DyFe3B4O12 (R32): calculated and measured properties

Lattice constant c: measured: 7.559 Å (293 K, diffraction structure refinement in R32) | calculated: PBE+U 7.655 Å
Lattice constant a: measured: 9.543 Å (293 K, diffraction structure refinement in R32) | calculated: PBE+U 9.623 Å